Calculated properties

LaTi2InC in P4/mmm, fixed LaTi2AlC cell | DFT-HSE06 | magnetic moment 0.42 μ_B/atom
MgMnCu4Si2S8 in Pm | mBJ | magnetic moment 0.31 μ_B/atom
BaSrFe2C6 in Fm-3m, fixed BaSrFe2O6 cell | DFT-r2SCAN | magnetic moment 0.69 μ_B/atom
Co in R-3m | MS0 | magnetic moment 1.76 μ_B/atom; vs experiment: Co (P63/mmc): saturation moment per atom = 1.8 μB (saturation magnetization)
CaV2O5 in Pmmn | DFT-r2SCAN | magnetic moment 0.00 μ_B/atom
Na2MoOBr5 in I4mm | DFT-PBEsol (remark: not the ground state) | magnetic moment 0.11 μ_B/atom
CsNaMoCl6 in P312 | r2SCAN+rVV10 | magnetic moment 0.22 μ_B/atom
FeTe in P63/mmc | MS-PBEl | magnetic moment 0.81 μ_B/atom
Fe2GaB2 in Cmmm | DFT (LDA) | magnetic moment 0.47 μ_B/atom
Fe3Co4Ge in P4/mmm, under 8 GPa pressure | AM05 | magnetic moment 1.73 μ_B/atom
WFe2ScN in P4/mmm | DFT-HSE06 | magnetic moment 0.07 μ_B/atom
MoPt2S6 in C2/m | optB88-vdW | magnetic moment 0.20 μ_B/atom
Co7Ga in Fm-3m | DFT-r2SCAN | magnetic moment 1.49 μ_B/atom
Na2MoF5 in P4/mmm | WC (remark: not the ground state) | magnetic moment 0.38 μ_B/atom
ScMnPb in P63/mmc | DFT-PBEsol | magnetic moment 0.88 μ_B/atom
FeGeO3 in Pmma | HLE17 | magnetic moment 0.80 μ_B/atom
NiSnF6 in R-3, under 2.5 GPa pressure | PBEsol+U | magnetic moment 0.25 μ_B/atom
HfVSe4 in P2/m | rVV10 | magnetic moment 0.19 μ_B/atom
Hf2VS2Se4 in P3m1 | DFT (LDA) | magnetic moment 0.12 μ_B/atom
inverse Heusler Mn2RuSn, ε_biax = -0.5% in the (111) plane | DFT-PBEsol (remark: doubtful) | magnetic moment 0.50 μ_B/atom
CoPt5Fe2 in I4/mmm | HSEsol | magnetic moment 1.46 μ_B/atom
Ba2IrNiO6 in Fm-3m | DFT-HSE06 | magnetic moment 0.50 μ_B/atom
ReFe2Ni in P4/mmm, under 2.5 GPa pressure | mBEEF | magnetic moment 0.63 μ_B/atom
FePt in P4/mmm, on the lattice of TaPt | DFT-PBEsol | magnetic moment 1.70 μ_B/atom; vs experiment: unstrained FePt (P4/mmm): net moment = 1.7 μB/atom